Task: estimate the HSE06+D3(BJ) result for Te2 Ti1 [P6_3mc] (+4.5% biaxial strain in the (0001) plane).
Answer: volume 26.6 Å³/atom
In experiments on unstrained Te2 Ti1 (P-3m1), the volume is 26.76 Å³/atom (diffraction).

Q: What does r2SCAN give for Al1 Ca1 Ni3 Zn1 [P2/m] (-0.5% uniaxial strain along [100])?
A: The lattice constant a is 4.932 Å, the lattice constant b is 3.958 Å, the lattice constant c is 5.109 Å, the density is 5.804 g/cm³, the mean distance to the nearest neighbour is 2.523 Å and the shortest distance from Zn to its first shell of neighbours is 2.536 Å.

Task: estimate the r2SCAN result for Hg1 Mo1 O4 [C2/c] (+1.2% biaxial strain in the (100) plane).
Answer: computed band gap 2.62 eV

Q: What does PET-OMAD-S (machine-learned potential) give for Cu1 Ir1 Zn4 [P4/mmm] (remark: without LO-TO splitting)?
A: The top optical phonon is 213 cm-1.

Task: estimate the PBEsol result for C1 N3 Ti2 W2 [Pmm2].
Answer: phonon-limited resistivity at 300 K 78.0 μΩ cm

Task: estimate the vdW-DF3-opt1 result for In4 Se3 [R-3m].
Answer: volume 25.8 Å³/atom

Task: estimate the HSE06 result for Cl1 O6 Rb2 Sc1 [Fm-3m].
Answer: computed smallest direct gap 2.206 eV

Task: estimate the AM05 result for Hf5 Se12 Sn1 [F222] (remark: doubtful: it includes the strain energy of another functional's geometry).
Answer: energy of mixing from SnSe2 and HfSe2 in the Fdd2 structure 29.82 meV/atom

Task: estimate the r²SCAN+D3(BJ)-ATM result for Al1 Ca1 Mg1 Zn2 [I-4m2] (+1.5% biaxial strain in the (001) plane).
Answer: density of states within about 0.2 eV of the Fermi level 0.455 states/eV per atom and mean in-plane stress, positive in tension 1.173 GPa

Q: What does r2SCAN give for θ-Al2O3 [C2/m]?
A: The volume is 9.4 Å³/atom.
Experimentally, it has a volume of 9.37 Å³/atom (diffraction).

Task: estimate the B3LYP result for Cd6 S2 Se1 Te3 [Cm].
Answer: computed band gap 1.25 eV

Task: estimate the r2SCAN result for Co1 Nb1 Ti4 [P4/mmm].
Answer: net moment 0.09 μB/atom